{"compound": "KCdCl3", "space_group": "Pm-3m", "method": "optB88-vdW", "V/N [A^3/atom]": 28.6}
{"compound": "ordered GaSe0.5S0.5", "space_group": "P-6m2", "system": "P-6m2 site ordering, fraction of unlike pairs = 33%", "method": "PET-OMAD-S+D3(BJ) (machine-learned potential)", "V/N [A^3/atom]": 21.4}
{"compound": "Ge5Sn", "space_group": "Imm2", "method": "DFT-PBE", "V/N [A^3/atom]": 25.8}
{"compound": "Pt4As7Sb", "space_group": "R3", "method": "MACE-MPA-0 (machine-learned potential)", "V/N [A^3/atom]": 19.1}
{"compound": "ordered GaP0.6As0.4", "space_group": "I-4m2", "method": "PET-OMAD-S+D3(BJ) (machine-learned potential)", "V/N [A^3/atom]": 20.5}
{"compound": "TaNb5C5", "space_group": "Cm", "method": "PET-OMat-S (machine-learned potential)", "V/N [A^3/atom]": 12.4}
{"compound": "Nb3ZrN4", "space_group": "C2/m", "method": "PET-MAD-S 1.6 (machine-learned potential)", "V/N [A^3/atom]": 11.2}
{"compound": "TiMo", "space_group": "Cmmm", "system": "under biaxial strain of +1% in the (001) plane", "method": "PET-OMat-S (machine-learned potential)", "V/N [A^3/atom]": 16.1}
{"compound": "beta-brass (CuZn)", "space_group": "Pm-3m", "method": "CHGNet 0.3.0 (machine-learned potential)", "V/N [A^3/atom]": 13.0, "experimental value": "volume 12.77 Å³/atom (diffraction)"}
{"compound": "Fe3Co2Mn", "space_group": "P-3m1", "method": "DFT-PBE", "V/N [A^3/atom]": 11.5}
{"compound": "KInSTe", "space_group": "Pmm2", "method": "revPBE", "V/N [A^3/atom]": 39.2}
{"compound": "Na2Ba6TaBiO12", "space_group": "R-3", "method": "MACE-MPA-0+D3(BJ) (machine-learned potential)", "V/N [A^3/atom]": 17.1}
{"compound": "Ba2ScNbO6", "space_group": "P4/mmm", "system": "P4/mmm site ordering, fraction of unlike pairs = 67%", "method": "DFT-PBEsol", "V/N [A^3/atom]": 13.8}
{"compound": "CuBiSe2", "space_group": "R-3m", "method": "DFT (LDA)", "V/N [A^3/atom]": 21.2}
{"compound": "KBaZrNbO6", "space_group": "F-43m", "system": "+0.8% biaxial strain in the (001) plane", "method": "DFT (LDA)", "V/N [A^3/atom]": 13.6}
{"compound": "TiCo2Al2", "space_group": "I4mm", "method": "PET-OMAD-S (machine-learned potential)", "V/N [A^3/atom]": 12.4}